First-principles data

CdI2-type zirconium(IV) selenide, fixed SnSe2 cell; rev-vdW-DF2; elastic constant C33 36.99 GPa; elastic constant C44 12.61 GPa; polycrystalline Poisson's ratio ν (Hill average) 0.194
In2ScLaO6 (P-6m2, No. 187); PBE; elastic constant C33 173.0 GPa; elastic constant C44 33.76 GPa; polycrystalline Poisson's ratio ν (Hill average) 0.396
YAg2B2C (I4/mmm); PBEsol; elastic constant C33 267.8 GPa; elastic constant C44 34.90 GPa; intraband plasma frequency ωp (isotropic average) 4.961 eV; Drude ħω_p (ab-plane component) 5.088 eV; Drude plasma frequency for light polarized along c 4.696 eV; product of resistivity and electron mean free path, averaged over directions 14.56 10⁻¹⁶ Ω m²
CsAu3Se2 (P-3m1, No. 164); PBE; elastic constant C33 7.37 GPa; elastic constant C44 4.69 GPa; polycrystalline Poisson's ratio ν (Hill average) 0.323; aggregate compressional wave velocity VP 1.235 km s⁻¹; polycrystalline transverse sound velocity 0.631 km s⁻¹; Debye temperature from elastic constants 64.61 K
LaBiS3 (P3m1, No. 156); PBE; elastic constant C33 60.97 GPa; elastic constant C44 25.15 GPa
rhombohedral bismuth triselenide (R-3m, No. 166); PBE+D3(BJ); elastic constant C33 45.70 GPa; elastic constant C44 28.66 GPa; polycrystalline Poisson's ratio ν (Hill average) 0.243
wurtzite ZnO (P63mc); PBE+D3(BJ); elastic constant C33 222.1 GPa; elastic constant C44 33.42 GPa; polycrystalline Poisson's ratio ν (Hill average) 0.366; aggregate compressional wave velocity VP 5.800 km s⁻¹; polycrystalline transverse sound velocity 2.666 km s⁻¹; Debye temperature from elastic constants 388.5 K [observed: C33 = 210.9 GPa (single crystal), C44 = 44 GPa (hexagonal), Poisson's ratio = 0.357 (wurtzite, single crystal, 293 K, Hill average from single-crystal constants, ultrasonic pulse), longitudinal speed of sound = 5.96 km/s (Voigt-Reuss-Hill average of measured elastic constants), transverse speed of sound = 2835 m/s (ceramic, microwave sintered, extrapolated to zero porosity, ultrasonic velocity), Debye temperature = 416 K (wurtzite, extrapolated to 0 K)]
ordered Cd0.5Zn0.5Te (P3m1, No. 156); r2SCAN; elastic constant C33 87.92 GPa; elastic constant C44 15.35 GPa; polycrystalline Poisson's ratio ν (Hill average) 0.317; aggregate compressional wave velocity VP 3.463 km s⁻¹; polycrystalline transverse sound velocity 1.792 km s⁻¹; Debye temperature from elastic constants 188.9 K
PbAs2O6 (P-31m, No. 162); PBEsol; elastic constant C33 149.2 GPa; elastic constant C44 45.98 GPa; polycrystalline Poisson's ratio ν (Hill average) 0.296; aggregate compressional wave velocity VP 5.566 km s⁻¹; polycrystalline transverse sound velocity 2.994 km s⁻¹; Debye temperature from elastic constants 425.6 K
NbSeTe (P63mc, No. 186); rev-vdW-DF2; elastic constant C33 56.03 GPa; elastic constant C44 7.32 GPa; polycrystalline Poisson's ratio ν (Hill average) 0.285
InGaAlN3 (P3m1, No. 156); PBEsol; elastic constant C33 364.2 GPa; elastic constant C44 67.22 GPa; polycrystalline Poisson's ratio ν (Hill average) 0.290; Vickers hardness (empirical model) 12.41 GPa; aggregate compressional wave velocity VP 7.007 km s⁻¹; polycrystalline transverse sound velocity 3.809 km s⁻¹
Pb3SnTe4 (P4/mmm, No. 123); PBE; elastic constant C33 103.8 GPa; elastic constant C44 14.60 GPa; polycrystalline Poisson's ratio ν (Hill average) 0.238; aggregate compressional wave velocity VP 3.107 km s⁻¹; polycrystalline transverse sound velocity 1.821 km s⁻¹; Debye temperature from elastic constants 184.1 K
boron nitride (P-6m2, No. 187); r²SCAN+rVV10; elastic constant C33 38.07 GPa; elastic constant C44 6.56 GPa; polycrystalline Poisson's ratio ν (Hill average) 0.218 [observed: BN (cubic, F-43m): Poisson's ratio = 0.15]
ordered ZnS0.6Se0.4 (I-4m2, No. 119); r2SCAN; elastic constant C33 99.26 GPa; elastic constant C44 45.83 GPa; polycrystalline Poisson's ratio ν (Hill average) 0.302; aggregate compressional wave velocity VP 5.027 km s⁻¹; polycrystalline transverse sound velocity 2.676 km s⁻¹; Debye temperature from elastic constants 323.8 K
ordered In0.5Al0.5P (P3m1, No. 156); PBE; elastic constant C33 146.3 GPa; elastic constant C44 30.64 GPa; polycrystalline Poisson's ratio ν (Hill average) 0.274; Vickers hardness (empirical model) 5.605 GPa; aggregate compressional wave velocity VP 5.755 km s⁻¹; polycrystalline transverse sound velocity 3.211 km s⁻¹
Cs3MgCl5 (I4/mcm, No. 140); PBEsol; elastic constant C33 22.33 GPa; elastic constant C44 10.71 GPa; polycrystalline Poisson's ratio ν (Hill average) 0.260; aggregate compressional wave velocity VP 2.677 km s⁻¹; polycrystalline transverse sound velocity 1.526 km s⁻¹; Debye temperature from elastic constants 155.9 K
Cd4Zn2S5Te (P3m1, No. 156); PBE; elastic constant C33 94.12 GPa; elastic constant C44 16.68 GPa; polycrystalline Poisson's ratio ν (Hill average) 0.335; aggregate compressional wave velocity VP 4.101 km s⁻¹; polycrystalline transverse sound velocity 2.041 km s⁻¹; Debye temperature from elastic constants 231.5 K
ordered Cd0.5Hg0.5S (P3m1, No. 156); PW91; elastic constant C33 92.45 GPa; elastic constant C44 14.22 GPa; polycrystalline Poisson's ratio ν (Hill average) 0.380; aggregate compressional wave velocity VP 3.776 km s⁻¹; polycrystalline transverse sound velocity 1.662 km s⁻¹; Debye temperature from elastic constants 188.7 K
GaAl3As3Sb (R3m, No. 160); PBEsol; elastic constant C33 130.6 GPa; elastic constant C44 31.36 GPa; polycrystalline Poisson's ratio ν (Hill average) 0.265; Vickers hardness (empirical model) 5.466 GPa; aggregate compressional wave velocity VP 5.178 km s⁻¹; polycrystalline transverse sound velocity 2.926 km s⁻¹
ScAlN2 (P3m1); PBE; elastic constant C33 196.5 GPa; elastic constant C44 67.29 GPa; polycrystalline Poisson's ratio ν (Hill average) 0.318; aggregate compressional wave velocity VP 8.599 km s⁻¹; polycrystalline transverse sound velocity 4.442 km s⁻¹; Debye temperature from elastic constants 636.5 K
InBSb2 (P-4m2, No. 115); LDA; elastic constant C33 117.4 GPa; elastic constant C44 40.86 GPa; polycrystalline Poisson's ratio ν (Hill average) 0.291; Vickers hardness (empirical model) 4.827 GPa; aggregate compressional wave velocity VP 4.191 km s⁻¹; polycrystalline transverse sound velocity 2.276 km s⁻¹
ordered ZnS0.75Te0.25 (P3m1, No. 156); PBEsol; elastic constant C33 134.2 GPa; elastic constant C44 23.92 GPa; polycrystalline Poisson's ratio ν (Hill average) 0.309; aggregate compressional wave velocity VP 4.782 km s⁻¹; polycrystalline transverse sound velocity 2.515 km s⁻¹; Debye temperature from elastic constants 302.0 K
alpha-quartz silicon(IV) oxide (P3221, No. 154); AM05; elastic constant C33 84.97 GPa; elastic constant C44 52.29 GPa; polycrystalline Poisson's ratio ν (Hill average) 0.009; aggregate compressional wave velocity VP 5.846 km s⁻¹; polycrystalline transverse sound velocity 4.114 km s⁻¹; Debye temperature from elastic constants 559.8 K [observed: C33 = 105.3 GPa (α-quartz, single crystal), C44 = 58.2 GPa (experiment quoted from Kushibiki et al.), Poisson's ratio = 0.08 (quartz, isotropic mean value for mineral), longitudinal speed of sound = 5900 m/s (quartz), transverse speed of sound = 4.09 km/s (295 K, Voigt-Reuss-Hill average of measured elastic constants), Debye temperature = 572 K (alpha-quartz, single crystal, 298 K, from elastic constants)]
moissanite-6H (carborundum), initial symmetry P63mc; PBE; elastic constant C33 531.5 GPa; elastic constant C44 158.6 GPa [observed: C33 = 564 GPa (6H, 300 K, ultrasonic resonance), C44 = 163 GPa (6H)]
GaAl3Sb4 (P-4m2); LDA; elastic constant C33 84.04 GPa; elastic constant C44 38.66 GPa
Cs2TiF6 (P-3m1); r2SCAN; elastic constant C33 33.76 GPa; elastic constant C44 14.03 GPa; polycrystalline Poisson's ratio ν (Hill average) 0.295; aggregate compressional wave velocity VP 3.205 km s⁻¹; polycrystalline transverse sound velocity 1.729 km s⁻¹; Debye temperature from elastic constants 217.9 K
MgTl2As2 (R-3m, No. 166); PBE+D3(BJ); elastic constant C33 74.49 GPa; elastic constant C44 6.45 GPa
wurtzite zinc telluride; PBE; elastic constant C33 92.08 GPa; elastic constant C44 18.71 GPa; polycrystalline Poisson's ratio ν (Hill average) 0.307; aggregate compressional wave velocity VP 3.808 km s⁻¹; polycrystalline transverse sound velocity 2.011 km s⁻¹; Debye temperature from elastic constants 217.1 K [observed: ZnTe (F-43m): Poisson's ratio = 0.3 (isotropic average of measured elastic constants), longitudinal speed of sound = 3.8 km/s (298 K); ZnTe (cubic, F-43m): Debye temperature = 225 K (single crystal)]
β-Mg3As2 (P-3m1); PBE; elastic constant C33 90.53 GPa; elastic constant C44 23.36 GPa; polycrystalline Poisson's ratio ν (Hill average) 0.313; aggregate compressional wave velocity VP 4.951 km s⁻¹; polycrystalline transverse sound velocity 2.583 km s⁻¹; Debye temperature from elastic constants 309.0 K
K2PdC2 (P-3m1, No. 164), fixed Rb2PdC2 cell; r2SCAN; elastic constant C33 230.7 GPa; elastic constant C44 3.92 GPa; polycrystalline Poisson's ratio ν (Hill average) 0.283
ZrMoS4 (P-6m2, No. 187); GFN1-xTB (tight binding) (remark: doubtful: it relaxed to a cell whose proportions differ from the given one's by over 8%); elastic constant C33 76.65 GPa; elastic constant C44 7.19 GPa
InY6Li (P-6m2); vdW-DF2; elastic constant C33 63.70 GPa; elastic constant C44 18.09 GPa